First-principles data

With DFT (r2SCAN), we obtain for TiNbGeSi3 (C2) a mean atomic volume of 14.7 Å³ per atom.
Calculations on ordered Si1.5Sn0.5C (Cmc2_1) with DFT (PBEsol) yield a mean atomic volume of 13.8 Å³ per atom.
With AM05, we obtain for CsCl-type YCu a mean atomic volume of 19.9 Å³ per atom.
With MACE-MPA-0 (machine-learned potential), we obtain for K3B2Ta2NbO12 (Amm2) a mean atomic volume of 13.6 Å³ per atom.
Calculations on MnCo2 (P-3m1) with PET-OMat-S (machine-learned potential) yield a mean atomic volume of 10.2 Å³ per atom.
With DFT (PBEsol), we obtain for LiSi2N3 (Cmc2_1) a mean atomic volume of 9.7 Å³ per atom.
Experiment gives SnO2 (P42/mnm) a volume of 11.91 Å³/atom (diffraction). With DFT (PBEsol), we obtain for SnO2 (P3221) a mean atomic volume of 16.5 Å³ per atom.
Experiment gives RuO2 (P42/mnm) a volume of 10.45 Å³/atom (diffraction). Calculations on rutile-type RuO2 with MACE-MPA-0 (machine-learned potential) yield a mean atomic volume of 11.0 Å³ per atom.
In experiments on K (Im-3m), the volume is 72.23 Å³/atom (78 K, diffraction). With DFT-LDA, we obtain for K (Im-3m) a mean atomic volume of 63.5 Å³ per atom.
Calculations on AlB5P5N (P31m) with PET-MAD-S 1.6 (machine-learned potential) yield a mean atomic volume of 11.8 Å³ per atom.
With PET-OMat-S (machine-learned potential), we obtain for ordered ZnS0.5Se0.5 (R3m) a mean atomic volume of 21.9 Å³ per atom.
With SevenNet-0 (machine-learned potential), we obtain for Co3NiCu2 (C2/m) a mean atomic volume of 11.3 Å³ per atom.
Calculations on CaMgRh4O8 (F-43m) with DFT-LDA yield a mean atomic volume of 11.4 Å³ per atom.
Calculations on SnSiO4 (Cmmm) with DFT (PBE) yield a mean atomic volume of 10.2 Å³ per atom.
With DFT (PBEsol), we obtain for YFe2Si2 (I4/mmm) a mean atomic volume of 14.6 Å³ per atom.
With DFT (PBEsol), we obtain for ordered In0.5Ga0.25Al0.25N (Pm) a mean atomic volume of 13.0 Å³ per atom.
With MACE-MPA-0 (machine-learned potential), we obtain for ordered MgZnSn0.5Si0.5O4 (Imm2) a mean atomic volume of 11.0 Å³ per atom.
With DFT (PBEsol), we obtain for NbZrCN (P4/mmm) a mean atomic volume of 11.4 Å³ per atom.
Experimentally, YNbO4 (C2/c) has a volume of 12.22 Å³/atom (diffraction). With SevenNet-l3i5 (machine-learned potential), we obtain for YNbO4 (P2/c) a mean atomic volume of 12.7 Å³ per atom.
With MACE-MPA-0+D3(BJ) (machine-learned potential), we obtain for LaYAl2O6 (P4/mmm) a mean atomic volume of 10.5 Å³ per atom.
When MgI2 (P-3m1) is measured, the volume is 34.18 Å³/atom (150 K, diffraction). Calculations on CdI2-type MgI2 with r2SCAN+D3(BJ) yield a mean atomic volume of 34.3 Å³ per atom.
Calculations on antiperovskite Sr3NSb (Pm-3m) with DFT (r2SCAN) yield a mean atomic volume of 28.0 Å³ per atom.
Calculations on In9AlGa2Se12 (P31m) with PBE+D3(BJ) yield a mean atomic volume of 28.0 Å³ per atom.
Calculations on hexagonal antiperovskite Ba3NSb with PET-OMAD-S (machine-learned potential) yield a mean atomic volume of 32.2 Å³ per atom.